Simulation summary

With HSE06, we obtain for δ-HfN (under +1.8% shear between [110] and [001]) a lowest optical-branch frequency at the BZ center (negative for an imaginary mode) of 504.7 cm^-1.
Calculations on sodium lithium rhodium hydride (Na2LiRhH6) (space group P-3m1) with AM05 yield a lowest optical-branch frequency at the BZ center (negative for an imaginary mode) of 129.8 cm^-1.
Calculations on Cu2Na4PSb (space group Amm2) with r²SCAN yield a lowest optical-branch frequency at the BZ center (negative for an imaginary mode) of 84.18 cm^-1.
Calculations on 1T-TaSe2 (space group P-3m1) with vdW-DF-cx yield a lowest optical-branch frequency at the BZ center (negative for an imaginary mode) of 155.0 cm^-1.
Calculations on L10 CuAu (ε_[110] = +1%, uniaxial) with rVV10+SOC yield a lowest optical-branch frequency at the BZ center (negative for an imaginary mode) of 137.3 cm^-1.
With MEAM (force field), we obtain for the Pt-Cu compound PtCu3 (space group Pm-3m) (+1.2% (001) biaxial strain) a lowest optical-branch frequency at the BZ center (negative for an imaginary mode) of 102.8 cm^-1.
With PBEsol, we obtain for Ga2Ag2STe3 (space group C2) (at a pressure of 4.5 GPa) a lowest optical-branch frequency at the BZ center (negative for an imaginary mode) of 27.14 cm^-1.
With PBEsol, we obtain for Zn5BeS4Se2 (space group P3m1) a lowest optical-branch frequency at the BZ center (negative for an imaginary mode) of 39.98 cm^-1, a mean high-frequency relative permittivity of 6.306, a direction-averaged n(0) of 2.511 and a linear birefringence (e-ray index minus o-ray index) of 0.015.
With MACE-MPA-0 (machine-learned potential), we obtain for the La-Sc-Pd-Ga compound LaScPd2Ga2 (space group P-3m1) a lowest optical-branch frequency at the BZ center (negative for an imaginary mode) of 60.71 cm^-1.
Calculations on yttrium chromium fluoride (YCrF6) (space group Fm-3m) (in the YTiF6 lattice) with PBEsol yield a lowest optical-branch frequency at the BZ center (negative for an imaginary mode) of 74.32 cm^-1.
With PBEsol, we obtain for SrPb4 (space group I4/mmm) a lowest optical-branch frequency at the BZ center (negative for an imaginary mode) of 31.06 cm^-1.
Calculations on gold lithium indium oxide (AuLiIn2O4) (space group P-6m2) (at a pressure of 4 GPa) with PET-OMat-S (machine-learned potential) yield a lowest optical-branch frequency at the BZ center (negative for an imaginary mode) of -163.7 cm^-1.
With r²SCAN, we obtain for c-TiS2 (-1.5% (110) biaxial strain) (remark: doubtful) a lowest optical-branch frequency at the BZ center (negative for an imaginary mode) of -40.41 cm^-1.
With HSE06, we obtain for MgRb2SiO4 (space group I-42m) a lowest optical-branch frequency at the BZ center (negative for an imaginary mode) of -62.72 cm^-1.
Calculations on Ruddlesden-Popper TiSr2O4 with PBEsol yield a lowest optical-branch frequency at the BZ center (negative for an imaginary mode) of 112.8 cm^-1, a mean high-frequency relative permittivity of 5.026, a direction-averaged n(0) of 2.242 and a linear birefringence (e-ray index minus o-ray index) of -0.066. In the lab, TiSr2O4 (I4/mmm) shows an electronic permittivity of 4.5 (powder, infrared reflectivity fit).
Calculations on Ba2AuSb (space group Fm-3m) with r²SCAN yield a lowest optical-branch frequency at the BZ center (negative for an imaginary mode) of 40.16 cm^-1.
Calculations on the Ta-Ru-Co compound TaRuCo (space group P6_3/mmc) (ε_[0001] = -3%, uniaxial) with MACE-MPA-0 (machine-learned potential) yield a lowest optical-branch frequency at the BZ center (negative for an imaginary mode) of 91.37 cm^-1.
With r²SCAN, we obtain for the Mn-Sn compound MnSn (space group P2_13) a lowest optical-branch frequency at the BZ center (negative for an imaginary mode) of 50.25 cm^-1.
Calculations on cadmium scandium gold silicide (CdScAu2Si2) (space group P-6m2) with PBEsol yield a lowest optical-branch frequency at the BZ center (negative for an imaginary mode) of 80.34 cm^-1.
With HSE06, we obtain for the Ca-Pd-Ni-Zn compound Ca2PdNiZn (space group Imm2) a lowest optical-branch frequency at the BZ center (negative for an imaginary mode) of 103.2 cm^-1.
With SevenNet-l3i5 (machine-learned potential), we obtain for rubidium ruthenium bromide (Rb2RuBr6) (space group Fm-3m) a lowest optical-branch frequency at the BZ center (negative for an imaginary mode) of 21.31 cm^-1.
Calculations on GeV2S4Se2 (space group P-3m1) with rVV10 yield a lowest optical-branch frequency at the BZ center (negative for an imaginary mode) of 25.09 cm^-1.
Calculations on yttrium phosphide (YP2) (space group P6/mmm) with PBEsol yield a lowest optical-branch frequency at the BZ center (negative for an imaginary mode) of 133.3 cm^-1.
With r²SCAN, we obtain for AlInAsSb (space group P222_1) a lowest optical-branch frequency at the BZ center (negative for an imaginary mode) of 47.37 cm^-1.